formula; symmetry; system; expt.; theory; remark; result
Mg2Hg4S3Se3; P2/m; -; -; hybrid DFT (HSE06); -; calculated band gap 0.00 eV
orthorhombic FeLaRhSi2; F222, #22; -; -; DFT (r2SCAN); -; density of states within about 0.4 eV of the Fermi level 0.497 states/eV per atom
monoclinic ClN3Sr; P2_1/m, #11; -; -; hybrid DFT (HSE06); doubtful: it includes the strain energy of another functional's geometry; energy of formation -0.86 eV per atom
Mg2Pd3Ga; P-3m1; -; -; optB88-vdW; -; density of states within about 0.2 eV of the Fermi level 0.395 states/eV per atom
tetragonal GeS2; P4_2/nmc, #137; -; GeS2 (I-42d): volume 22.88 Å³/atom (diffraction); PET-OMAD-S+D3(BJ) (machine-learned potential); -; volume 20.5 Å³ per atom
Cd2ZrO4; Imma; -; -; DFT (r2SCAN); -; "lowest optical phonon at the zone centre (negative if imaginary) 48.25 cm⁻¹; mean electronic relative permittivity 4.370; long-wavelength refractive index (mean over directions) 2.090"
La3CoAl3Si2; P-62m; -; -; MS1; -; calculated band gap 0.00 eV
Hf2InN; P63/mmc; +3% biaxial strain in the (11-20) plane; -; DFT (r2SCAN); without LO-TO splitting; top optical phonon 527 cm⁻¹
cubic AlMn; Pm-3m, #221; -1.6% biaxial strain in the (110) plane; -; DFT (LDA); doubtful; energy relative to the unstrained cell 6.858 meV/atom
monoclinic CsO4TaTl2; Cm, #8; -; -; SevenNet-l3i5 (machine-learned potential); -; volume 25.0 Å³ per atom
Cr4IrRh3; I4/mmm; -; -; hybrid DFT (HSE06); -; bulk modulus 311 GPa
trigonal BaMg5P4; P-3m1, #164; -; -; SevenNet-0+D3(BJ) (machine-learned potential); -; bulk modulus 62 GPa
W2Ru; P4/mmm; -; -; hybrid DFT (HSE06); -; density of states within about 0.2 eV of the Fermi level 0.892 states/eV per atom
trigonal B2NP; P3m1, #156; at 4 GPa; -; DFT (r2SCAN); -; volume 8.6 Å³ per atom
hexagonal Br2IRb; P6_3/mmc, #194; -; -; hybrid DFT (HSE06); -; mean electron mass 0.77 electron masses
tetragonal AlCaSiZn2; I-4m2, #119; -; -; SevenNet-0 (machine-learned potential); without LO-TO splitting; top optical phonon 237 cm⁻¹
orthorhombic IrLaPt; Imma, #74; -; -; MACE-MPA-0 (machine-learned potential); without LO-TO splitting; top optical phonon 176 cm⁻¹
VCrNi8; P4/m; +2.4% biaxial strain in the (001) plane, other dimensions held; -; DFT (r2SCAN); without LO-TO splitting; top optical phonon 253 cm⁻¹
MoNi2Ga; P4/mmm; -; -; hybrid DFT (HSE06); -; lowest optical phonon at the zone centre (negative if imaginary) 139.5 cm⁻¹
orthorhombic CdMg2O5Zn2; Imm2, #44; -; -; PET-OMat-S (machine-learned potential); -; bulk modulus 114 GPa
tetragonal CoCu8; I4/mmm, #139; -; -; optPBE-vdW; -; volume 12.0 Å³ per atom
cubic Cu2TiZn; F-43m, #216; -; -; hybrid DFT (HSE06); -; lowest optical phonon at the zone centre (negative if imaginary) 162.6 cm⁻¹
rhombohedral AlN7Sc5Y; R3m, #160; -2% uniaxial strain along [1-100]; -; DFT (r2SCAN); -; calculated band gap 0.39 eV
monoclinic CdI6Sr2; C2/m, #12; -; -; r2SCAN+rVV10; -; hole mass (harmonic mean over directions) 0.762 m_e